Calculated properties

r2SCAN meta-GGA gives YPt2Si (space group Cmcm) a resistivity times mean free path along worst axis of 31.4 ×10⁻¹⁶ Ω m².
HSE06 hybrid DFT gives C12H8F3N3O (space group P-1) a calculated least direct gap of 3.39 eV and a calculated band gap with spin-orbit coupling of 3.35 eV.
r2SCAN meta-GGA gives Sc2MgFe (space group P4/mmm) a states at the Fermi level per eV per atom of its element (Sc 3d) of 0.62 and a states at the Fermi level per eV per atom of its element (Fe 3d) of 1.20.
r2SCAN meta-GGA predicts that the 193Ir Mössbauer resonance in Ir3S4 (space group C2/m) has a mean isomer shift against Ir metal of -0.63 mm/s.
r2SCAN meta-GGA gives PdCu2 (space group C2/m) an elastic constant (C11) of 243 GPa, an elastic constant (C12) of 155 GPa, an elastic constant (C13) of 112 GPa, an elastic constant (C22) of 218 GPa, an elastic constant (C23) of 138 GPa and an elastic constant (C33) of 258 GPa.
r2SCAN meta-GGA predicts that Zr2Ni3Si5 (space group Ibam) has a reflectance (450 nm) of 48 %, a reflectance (550 nm) of 50 %, a reflectance (633 nm) of 53 % and a reflectance (650 nm) of 53 %.
r²SCAN+rVV10 predicts that Au3SnBi3 (space group R-3) has an electrons per atom (filled shells, Bi 6s) of 1.9, a band centre from the Fermi level (filled shells, Bi 6s) of -11.04 eV, an electrons per atom (filled shells, Bi 6p) of 3.2 and a band centre from the Fermi level (filled shells, Bi 6p) of -3.10 eV.
r2SCAN meta-GGA gives La7Ru3 (space group Pnma) an electrons per atom (filled shells, La 5d) of 2.2, a band centre from the Fermi level (filled shells, La 5d) of -1.65 eV, an electrons per atom (filled shells, La 4f) of 0.2, a band centre from the Fermi level (filled shells, La 4f) of -1.62 eV, an electrons per atom (filled shells, Ru 4d) of 7.4 and a band centre from the Fermi level (filled shells, Ru 4d) of -2.04 eV.
r²SCAN+U shifted to the HSE06 gap predicts that Zn3Mn2Ta6O20 (space group P1) has a refractive index at long wavelengths of 2.12, an electronic permittivity of 4.48, a refractive index at 589 nm of 2.18, a birefringence at long wavelengths of 0.095, a birefringence at 589 nm of 0.101 and a Abbe number of 25.
r²SCAN+rVV10 gives AgMg3Cl8 (space group C2/m) a mean electron effective mass of 13.00 m_e.
r²SCAN+U predicts that Li4AgCrCl8 (space group Cmmm) has a nearest neighbours (Cr–Cl) of 2.36 Å, a nearest neighbours (Li–Cl) of 2.52 Å and a nearest neighbours (Ag–Cl) of 2.71 Å.
r2SCAN meta-GGA predicts that YAg2InO4 (space group P-3m1) has a field gradient Vzz (Ag) of -20.2 ×10²¹ V/m², a field gradient's asymmetry (Ag) of 0.00, a field gradient Vzz (Y) of 8.76 ×10²¹ V/m², a field gradient's asymmetry (Y) of 0.00, a field gradient Vzz (In) of 9.79 ×10²¹ V/m² and a field gradient's asymmetry (In) of 0.00.
r2SCAN meta-GGA gives NaRhGeO4 (space group Imma) a field gradient Vzz (Na) of 0.88 ×10²¹ V/m², a field gradient's asymmetry (Na) of 0.86, a quadrupole coupling size (Na) of 2.21 MHz, a highest NQR line (Na) of 1.23 MHz, a field gradient Vzz (Rh) of 1.79 ×10²¹ V/m² and a field gradient's asymmetry (Rh) of 0.30.
As measured, Pt (Fm-3m) has a plasma energy of 6.6 eV (300 K, infrared Drude fit). r2SCAN meta-GGA predicts that Pt (space group R-3m) has a unscreened plasma energy of free electrons of 7.71 eV, a least unscreened plasma energy over polarisations of 6.60 eV, a plasmonic quality −ε1/ε2 at 633 nm of 1.1, a sunlight absorbed by an opaque piece of 20 %, a daylight through a 10 nm film of 19 % and a width of hyperbolic range of 0.00 eV.
r2SCAN meta-GGA predicts that Ca3Ni2In5 (space group P4/mbm) has a resistivity times mean free path along worst axis of 30.2 ×10⁻¹⁶ Ω m².
r²SCAN+rVV10 gives CsTlThBr6 (space group P-31c) a mean Bader basin volume (Cs) of 41.6 Å³, a mean Bader basin volume (Tl) of 34.3 Å³, a mean Bader basin volume (Th) of 21.3 Å³ and a mean Bader basin volume (Br) of 42.2 Å³.
r²SCAN+U predicts that Co6OF11 (space group Cm) has a volume of 11.5 Å³/atom.
r²SCAN+rVV10 gives KAg3Te2 (space group C2/m) a hole mass (along b) of 0.20 m_e, a hole mass (at 6° from the normal to the ab plane) of 2.0 m_e and a hole mass (at 6° from a) of 4.9 m_e.
r2SCAN meta-GGA predicts that CaMgRh2Ge2 (space group P4mm) has an electrons per atom (filled shells, Rh 4d) of 8.5, a band centre from the Fermi level (filled shells, Rh 4d) of -3.15 eV, an electrons per atom (filled shells, Ge 4s) of 1.6, a band centre from the Fermi level (filled shells, Ge 4s) of -9.23 eV, an electrons per atom (filled shells, Ge 4p) of 3.3 and a band centre from the Fermi level (filled shells, Ge 4p) of -3.45 eV.
r²SCAN+rVV10 shifted to the HSE06 gap gives LiBaAuS2 (space group P2/c) a refractive index at 589 nm (along c) of 2.33, a refractive index at 589 nm (perpendicular to the bc plane) of 2.52 and a refractive index at 589 nm (along b) of 2.58.
r²SCAN+U shifted to the HSE06 gap predicts that FeW(PO4)2 (space group P21/m) has a calculated onset above band gap of 1.89 eV, an onset of direct absorption at 10 per μm of 4.56 eV, a direct absorption at 589 nm of 0.055 per μm and an efficiency of an ideal solar cell 0.5 μm thick by direct absorption of 3.1 %.
r2SCAN meta-GGA gives CuAuSeS3 (space group P21/m) a nearest neighbours (Se–S) of 2.25 Å, a nearest neighbours (Cu–S) of 2.28 Å and a nearest neighbours (Au–S) of 2.38 Å.
r²SCAN+rVV10 predicts that RbBeScSe3 (space group P21/m) has an energy above hull of 22 meV/atom, a cohesive energy of 4.39 eV/atom and a density of 4.05 g/cm³.
r2SCAN meta-GGA predicts that FePd6Sb (space group P4/mmm) has a log moment slope with log volume of 0.18 and a hydrostatic bulk modulus of 173 GPa.
HSE06 hybrid DFT predicts that PdScF6 (space group P-1) has a sizes of the largest moments within atomic spheres (Pd) of 0.64 μB.
In the lab, P2O5 (Pnma) shows a volume of 11.50 Å³/atom (233 K, diffraction). r²SCAN+rVV10 predicts that O'-form P2O5 has a volume of 11.3 Å³/atom.
r2SCAN meta-GGA gives ordered Ba0.25Sr0.5Ca0.25 (space group Fm-3m) a shear modulus of 8.0 GPa, a Young's modulus of 19.7 GPa, a Poisson ratio of 0.23, a density of 2.72 g/cm³, a hydrostatic bulk modulus of 12.2 GPa and a universal anisotropy index of 2.7.
r2SCAN meta-GGA predicts that Mo2Ni6Rh (space group C2/m) has a resistivity times mean free path along worst axis of 18.7 ×10⁻¹⁶ Ω m².
r²SCAN+rVV10 predicts that TlYS2 (space group R-3m) has a hole mass (in the ab plane) of 0.60 m_e and a hole mass (along c) of 0.20 m_e.
r²SCAN+rVV10 gives SnBr4 (space group P21/c) a calculated band gap of 2.90 eV.
r2SCAN meta-GGA gives Y2Pt9Bi (space group P4/mmm) a formation energy of -0.71 eV/atom.
r²SCAN+U gives Fe2OF3 (space group Pmn21) an energy above hull of 32 meV/atom and a density of 4.39 g/cm³.